DFT results

## Ga3PAs2 (#186)
PET-MAD-S 1.6 (machine-learned potential) results
volume: 22 Å³ per atom

## molybdenum dinitride (MoN2) (#194), at 20 GPa
PET-OMat-S+D3(BJ) (machine-learned potential) results
volume: 9 Å³ per atom

## La2Ni2Zn (#12)
optPBE-vdW results
volume: 21 Å³ per atom

## CuInBi (#186)
r2SCAN+rVV10 results
volume: 23 Å³ per atom

## germanium diselenide (GeSe2) (#122), -3% biaxial strain in the (110) plane
rVV10 results
remark: doubtful: it relaxed to a cell whose proportions differ from the given one's by over 8%
volume: 27 Å³ per atom

## Fe3CoSn8 (#89)
HSEsol results
remark: doubtful: the cell isn't fully relaxed
volume: 19 Å³ per atom

## ordered Hg0.5Cd0.5Te (#8)
r2SCAN0 results
volume: 35 Å³ per atom

## Zr2SiAsTe2 (#115), +2.25% biaxial strain in the (001) plane
rVV10 results
volume: 24 Å³ per atom

## Gd3ScN (#221)
HSE06 results
volume: 25 Å³ per atom

## gold monoiodide (AuI) (#216)
PET-OMAD-S+D3(BJ) (machine-learned potential) results
volume: 31 Å³ per atom
experimental value: AuI (P42/ncm): volume = 32.48 Å³/atom (diffraction)

## ordered Ga0.25In0.75As0.5P0.25Sb0.25 (#8)
PBEsol results
volume: 28 Å³ per atom

## PNO2Cl6 (#12)
LDA results
volume: 19 Å³ per atom